Simulation summary

At the GGA-PBEsol level, Al4As3Sb in Cm (+1% biaxial strain in the (010) plane, other dimensions held) shows a calculated band gap of 0.8 eV.

According to GGA-PBE, ordered Hf0.5Zr0.5Si2N3 in P3m1 has a calculated band gap of 0.0 eV.

According to r²SCAN, a two-dimensional structure of SSeSn has a calculated band gap of 1.3 eV.

According to HSE, NaSnP in P4/nmm has a calculated band gap of 0.0 eV. Experiment gives NaSnP (P63mc) an optical gap of 0.95 eV (from a Tauc plot for an indirect gap, at an unstated temperature, by diffuse reflectance).

According to rev-vdW-DF2, CoCuO4 in Amm2 has a calculated band gap of 0.0 eV.

At the r²SCAN level, Co3PtSi4 in R3 (+1.12% shear strain between [11-20] and [0001]) shows a calculated band gap of 0.0 eV.

At the r²SCANh level, ordered Hf0.5Zr0.25Ti0.25O2 in Pmm2 shows a calculated band gap of 4.7 eV.

At the GW (G0W0 from PBE) level, monoclinic wolframite NbO4Sc (+2% biaxial strain in the (001) plane) shows a calculated band gap of 5.1 eV. Measurements on NbO4Sc (P2/c) find an optical gap of 4.8 eV (from a fit with excitons, not a Tauc plot, at room temperature, by diffuse reflectance, on a powder).

According to HSE06@PBE, GeN4Si2 in P2_1/m (+2% biaxial strain in the (001) plane, other dimensions held) has a calculated band gap of 5.0 eV.

At the GGA-PBEsol level, AlGa5Sb6 in P3m1 (remark: doubtful: the gap is so narrow that the bands may be crossed or inverted) shows a calculated band gap of 0.1 eV.

According to HSE06@PBE, Cd2Cl3Ge2N3 in R3 has a calculated band gap of 2.1 eV.

At the GGA-PBEsol level, C5Si3Zr2 in R3m shows a calculated band gap of 1.0 eV.

According to PBE+SOC, a two-dimensional structure of S3Sb2 has a calculated band gap of 0.7 eV.

At the GGA-PBE level, a two-dimensional structure of BrRe3Se2Te2 (+1% biaxial strain in its plane) shows a calculated band gap of 1.0 eV.

According to GW (G0W0 from PBE), MoSSe in P-6m2 (+4.5% shear strain between [1-100] and [0001]) has a calculated band gap of 1.1 eV. Measurements on MoSSe (P3m1) find an optical gap of 1.68 eV (film, 1 layer, photoluminescence).

At the HSE06@PBE level, a two-dimensional structure of Al3NP2 shows a calculated band gap of 2.7 eV.

According to r²SCAN, BN2Sb in P3m1 has a calculated band gap of 0.0 eV.

At the HSE06@PBE level, LiAgTaNbO6 in R3 (+1% uniaxial strain along [1-100]) shows a calculated band gap of 4.0 eV.

According to PBE+D3, beta-N4Si3 (started as P63) has a calculated band gap of 4.2 eV. Experimentally, N4Si3 (amorphous) has a band gap of 5.0 eV (approximate value).

At the DFT-LDA level, Cs3Ag3Bi2 in P-6m2 shows a calculated band gap of 0.0 eV.

According to HSE06@PBE, cubic BaO3Zr has a calculated band gap of 5.1 eV. In the lab, it shows a band gap of 5.0 eV (perovskite, powder, optical spectroscopy).

At the revPBE+D3(BJ) level, O3SiZn in Pnma shows a calculated band gap of 3.7 eV.

At the GGA-PBEsol level, F2HNa in R-3m (-2.4% uniaxial strain along [0001]) shows a calculated band gap of 6.9 eV.

According to GW (G0W0 from LDA), Cl2INa3 in P-3m1 (+2.4% biaxial strain in the (0001) plane, other dimensions held) has a calculated band gap of 5.1 eV.

According to DFT-LDA, a two-dimensional structure of ordered In0.75Ga0.25Se0.75S0.25 has a calculated band gap of 1.6 eV.

At the r²SCAN level, IrO6Pb2Sr in Fm-3m shows a calculated band gap of 0.0 eV.

According to GLLB-SC, ordered Ge0.5Si2.5N4 in Pm has a calculated band gap of 6.3 eV.

At the HSE level, h-BN in P6_3/mmc shows a calculated band gap of 4.9 eV. Measurements on it find a band gap of 5.97 eV (hexagonal, bulk).

According to HSE06@PBE, YBiAl2O6 in R32 has a calculated band gap of 3.8 eV.

At the vdW-DF-C09 level, IrNiRuSi6 in P3m1 shows a calculated band gap of 0.0 eV.

According to PBE+D3(BJ), Ca2Ge2MgSr in Pmn2_1 (on the lattice of SrCa2MgPb2) has a calculated band gap of 0.0 eV.

According to PBE0@PBE, ordered Mg0.5Zn0.5SiN2 in P2_1 (+1.6% uniaxial strain along [100], other dimensions held) has a calculated band gap of 5.7 eV.